Calculated properties

Within MACE-MPA-0 (machine-learned potential), a neutral N vacancy (next to 4 In and 2 Sc) in Sc3In2AlN6 in Cm (36-atom cell, from the pure elements) is found to have a formation enthalpy of 1.5 eV. an AuIn$_{4}$(110) slab in Ccce (8.3 Å slab) was studied in GGA-PBEsol (remark: doubtful), where its density of electronic states g(E) within roughly 0.2 eV on either side of the Fermi level equals 0.413 states/eV per atom. The (001) surface of ZrVSi in P4/nmm (14.5 Å film) was studied in GGA-PBEsol (remark: doubtful: it includes the strain energy of another functional's geometry), where its γ$_{surf}$ equals 2.2 J/m^2. A 2D sheet of ordered ZrSe$_{1.5}$Te$_{0.5}$ in Cm (2-layer slab) was studied in DFT-LDA, where its electron work function equals 5.3 eV. Within GGA-PBE, a neutral vacant In site (Va$_\text{In}$) (site 4 of 4) in ordered In$_{0.625}$Ga$_{0.375}$N in P$\bar{4}$ (32-atom cell, μ$_{i}$ = μ$_{i}$(pure element)) is found to have a formation enthalpy of 5.4 eV. a WCu(100) slab in P4/nmm (9.5 Å slab) was studied in PET-OMat-S (machine-learned potential), where its γ$_{surf}$ equals 2.4 J/m^2. CaCu$_{2}$O$_{3}$ in Pmmn was studied in GGA-PBE, where its enthalpy of formation equals -1.4 eV per atom. Within PBE+D3(BJ), a 2D sheet of SnCuO$_{2}$ in P4mm (1 monolayer) is found to have an average nearest-neighbor distance ⟨d$_{NN}$⟩ of 2.024 Å, a z$_{max}$ − z$_{min}$ of the atomic positions of 1.559 Å and a length of lattice vector a of 3.825 Å. PdCdHgAl in Pm was studied in GGA-PBE (remark: doubtful: it includes the strain energy of another functional's geometry), where its mixing enthalpy with respect to Pm PdCd$_{2}$Al and Pm PdHg$_{2}$Al equals -6.888 meV/atom. A sheet of InGaSe2 in Cm (1 layer) was studied in PBE+D3(BJ), where its average nearest-neighbor distance ⟨d$_{NN}$⟩ equals 2.535 Å, its z$_{max}$ − z$_{min}$ of the atomic positions equals 5.332 Å, its length of lattice vector a equals 3.895 Å and its b-axis length equals 6.775 Å. Within r2SCAN+rVV10, Ge2Sc2Se5 in P-3m1 is found to have a V/N of 23 Å^3/atom. Within PET-OMat-S (machine-learned potential), Al substituting for Zn (site 2 of 2) in Zn3P2S8 in P-4n2 (1 in 6) is found to have a substitution energy E$_{sub}$ of -0.1 eV. Se$_{2}$S in C2 was studied in PBE+D3(BJ), where its mean S–neighbor distance (2 nearest neighbors) equals 2.274 Å. Within GGA-PBEsol, the (010) surface of In3PAsSb in Cm (6.5 Å film) is found to have an electron affinity χ of 4.6 eV. Within PBE+D3(BJ), the (110) surface of zinc-blende GaP in F-43m (7.8 Å film) is found to have an ionization potential of 5.4 eV. Experiment gives it an ionisation energy of 5.95 eV ((110) face). Within GGA-PBE, an ordered K$_{2}$Se$_{0.5}$Te$_{0.5}$(11$\bar{2}$0) slab in R$\bar{3}$m (5.6 Å slab) (remark: doubtful: it includes the strain energy of another functional's geometry) is found to have a γ$_{surf}$ of 0.2 J/m^2. A 2D sheet of chromium silicon telluride in R$\bar{3}$ (2-layer slab) was studied in rVV10, where its ionization potential equals 5.2 eV. A W-on-Nb substitution (W$_\text{Nb}$) in ordered Ta$_{0.5}$Nb$_{0.5}$Al$_{3}$ in Cmmm (doped at 1 in 4, biaxially strained by -0.75% in the (010) plane (tetragonal {001})) was studied in GGA-PBE, where its density of electronic states g(E) within roughly 0.4 eV on either side of the Fermi level equals 0.181 states/eV per atom. Within r2SCAN meta-GGA, Al substituting for Si in diamond cubic Si in Fd-3m (1 in 32) (remark: doubtful: it includes the strain energy of another functional's geometry) is found to have a substitution energy E$_{sub}$ of 0.9 eV. Within PET-OMat-S (machine-learned potential), HfTaN$_{2}$ in P$\bar{6}$m2 is found to have a V/N of 11 Å^3/atom. Within DFT-LDA, an indium(III) antimonide-I(110) slab (6.9 Å slab) is found to have an ionization potential of 4.8 eV. Experimentally, the (110) surface of InSb (F-43m) has an ionisation energy of 4.84 eV (single crystal, (110) face, 1x1 surface). Within MS2, a 2D sheet of ordered GaSe$_{0.625}$Te$_{0.375}$ is found to have an electron effective mass m* of 0.20 m_e. A W-on-Ti substitution (W$_\text{Ti}$) in Ti$_{2}$MnCo in Fm$\bar{3}$m (site fraction 1/16) was studied in GGA-PBEsol, where its length of lattice vector a equals 5.860 Å, its average distance from the dopant site to its 8 nearest neighbors equals 2.527 Å and its relative variation of the volume per atom equals 0.406 %. ordered AlW$_{0.5}$Mo$_{1.5}$ in P2/m was studied in GGA-PBEsol, where its V/N equals 15 Å^3/atom.